DFT results

Compound & Symmetry & Case & Method & Bulk modulus B$_0$ [GPa] & experiment \\
\hline
cubic zinc sulfide & - & - & AM05 & 75 & bulk modulus 77 GPa (zincblende, low-temperature limit) \\
B$_2$NP & P$\bar{4}$m2 & ε_[001] = +1.5%, uniaxial & DFT (PBEsol) & 223 & - \\
LaAg$_3$B$_2$ & P6/mmm & - & DFT (PBEsol) & 129 & - \\
Cu$_3$AsS$_4$ & I$\bar{4}$2m & - & DFT (r2SCAN) & 82 & - \\
In$_3$STe$_2$ & P$\bar{3}$m1 & - & DFT (PBEsol) & 51 & - \\
strontium nitride chloride (Sr$_2$NCl) & R$\bar{3}$m & - & PET-OMAD-S (machine-learned potential) & 51 & - \\
boron nitride (BN) & P$\bar{6}$m2 & - & rev-vdW-DF2 & 139 & BN (4-coordinate): bulk modulus 369 GPa \\
In$_2$AlAs$_2$Sb & I$\bar{4}$m2 & - & DFT (PBEsol) & 54 & - \\
TiAgRu$_2$ & I$\bar{4}$m2 & - & DFT (PBEsol) & 226 & - \\
Cu$_2$AlGaSe$_4$ & I$\bar{4}$ & - & DFT (PBEsol) & 72 & - \\
Mo$_2$CSi & P$\bar{6}$m2 & - & DFT (PBEsol) & 275 & - \\
NaTaN$_2$ & R$\bar{3}$m & (11$\bar{2}$0)-plane biaxial strain: -1.6% & DFT (PBEsol) & 161 & - \\
ScGaN2 & P-4m2 & - & DFT (PBEsol) & 161 & - \\
MgZnSSe & Pmm2 & (010)-plane biaxial strain: +2.4% & DFT (PBEsol) & 54 & - \\
InGaN$_2$ & R$\bar{3}$m & ε_[0001] = +3%, uniaxial & DFT (PBEsol) & 183 & - \\
Au2PdIn & P3m1 & - & PET-OMAD-S (machine-learned potential) & 125 & - \\
LuAuSn & F-43m & - & DFT (PBEsol) & 96 & - \\
Li$_2$RhGa & F$\bar{4}$3m & - & DFT (PBEsol) & 92 & - \\
La$_3$Cd$_2$Hg & P$\bar{3}$m1 & - & PET-MAD-S 1.6 (machine-learned potential) & 49 & - \\
ZrVWC$_2$ & R3m & - & PET-OMat-S (machine-learned potential) & 220 & - \\
AlPb$_3$ & Pm$\bar{3}$m & - & EAM (force field) & 54 & - \\
HfTi$_2$N$_3$ & I4/mmm & - & PET-OMat-S (machine-learned potential) & 257 & - \\
KH & Fm-3m & - & DFT (LDA) & 18 & bulk modulus 15.6 GPa (powder, high-pressure X-ray diffraction) \\
tetragonal CsAuI3 perovskite & I4/mmm & - & DFT (PBEsol) & 15 & - \\
HgF2 & Fm-3m & - & DFT (PBE) & 87 & bulk modulus 94.4 GPa (powder, high-pressure X-ray diffraction) \\
fluorite-type lutetium dihydride & - & - & PBE+D3(BJ) & 97 & - \\
ScYAl$_2$N$_4$ & R3m & - & PET-OMat-S (machine-learned potential) & 195 & - \\
CdZnTe2 & R3m & - & PET-OMAD-S (machine-learned potential) & 42 & - \\
Ga$_2$AlSb$_3$ & P3m1 & - & PET-OMAD-S (machine-learned potential) & 48 & - \\
lithium cyanamide (Li$_2$CN$_2$) & I4/mmm & - & DFT (PBEsol) & 52 & - \\
RhAl & R-3m & - & DFT (PBEsol) & 213 & - \\
LiZnF3 & Pm-3m & - & DFT (PBEsol) & 84 & - \\